Computed values

Na3LiGe4 (Pnma) by DFT-PBEsol => density 3.281 g/cm³, mean distance to the nearest neighbour 2.771 Å, lattice constant a 7.130 Å, lattice constant b 9.351 Å, lattice constant c 11.13 Å, mean distance from the Na site to its first shell of neighbours 3.491 Å
Sn2GeSi (R3m), biaxial ε_∥ = +2.4%, (0001) plane by PBE0 => calculated smallest direct gap 0.682 eV
TiMoSe2Te2, 2D sheet, with the lattice vectors of WMoSe2Te2 by DFT-PBEsol => density of states within about 0.2 eV of the Fermi level 0.596 states/eV per atom
Ag2Cu2Al (Immm), (100) biaxial strain, ε_∥ = +2.4%, ε_⊥ = 0 by DFT-PBE => calculated band gap 0.0 eV
Hf3N2O3 (Cmcm), ε_[001] = +2.25%, uniaxial by DFT-PBE => volume 14 Å³/atom
NiBr2 (P-3m1), starting from the octahedral 1T polytype by LDA (VWN) => calculated band gap 0.2 eV; vs measured: NiBr2 (R-3m): band gap = 3.5 eV (single crystal, 100 K, photoconductivity)
FeSn2 (P4/mmm) by DFT-r2SCAN (remark: doubtful: it includes the strain energy of another functional's geometry) => energy of formation 0.2 eV/atom
ScBa2NbO6 (P4/mmm), biaxial ε_∥ = +3%, (001) plane by DFT-PBEsol (remark: doubtful) => hole mass (harmonic mean over directions) 1.579 m_e